Computed values

When NaBaIn₃P₄ (P4̄3m, #215) is calculated with DFT-LDA (remark: doubtful: it includes the strain energy of another functional's geometry), the formation energy from the elements is -0.19 eV per atom.

We ran r2SCAN meta-GGA on ordered GeSe₀.₅S₁.₅ (P1, #1) (remark: doubtful: it includes the strain energy of another functional's geometry) and found that its formation energy from the elements is -0.39 eV per atom.

We ran DFT (PBE) on V₂MnCoSb₂ (R3m, #160) and found that its formation energy from the elements is -0.18 eV per atom.

We ran DFT-LDA on Al₄BSb₅ (Imm2, #44) (remark: doubtful: it includes the strain energy of another functional's geometry) and found that its formation energy from the elements is 0.03 eV per atom.

When orthorhombic NiGe (Pnma) is calculated with DFT (PBE) (remark: doubtful: it includes the strain energy of another functional's geometry), the formation energy from the elements is -0.28 eV per atom.

We ran DFT (PBE) on WNbO₄ (Cmmm, #65) and found that its formation energy from the elements is -2.18 eV per atom.

When In₅GaAs₆ (Pm, #6) is calculated with DFT-LDA, the formation energy from the elements is -0.21 eV per atom.

When TiCo₅In₂N₂ (I4/mmm, #139) is calculated with DFT (PBEsol), the formation energy from the elements is -0.27 eV per atom.

We ran AM05 on SrSi₂ (P4₁32, #213) (remark: doubtful: it includes the strain energy of another functional's geometry) and found that its formation energy from the elements is -0.45 eV per atom. Measurements on SrSi2 (I41/amd) find a formation enthalpy of -120.9 kJ/mol (298 K, Knudsen effusion mass spectrometry and weight loss).

When Al₃Ga₃As₄P₂ (Cm, #8) is calculated with DFT (PBE) (remark: doubtful: it includes the strain energy of another functional's geometry), the formation energy from the elements is -0.44 eV per atom.

We ran DFT (PBE) on B-type Sc₂O₃ (C2/m, #12) (remark: doubtful: it includes the strain energy of another functional's geometry) and found that its formation energy from the elements is -3.58 eV per atom. As measured, Sc2O3 (C-type (bcc), Ia-3) has a formation enthalpy of -1909 kJ/mol (298.15 K).

When Li4TaBiV2O12 (R3) is calculated with r2SCAN meta-GGA (remark: doubtful: it includes the strain energy of another functional's geometry), the formation energy from the elements is -2.32 eV per atom.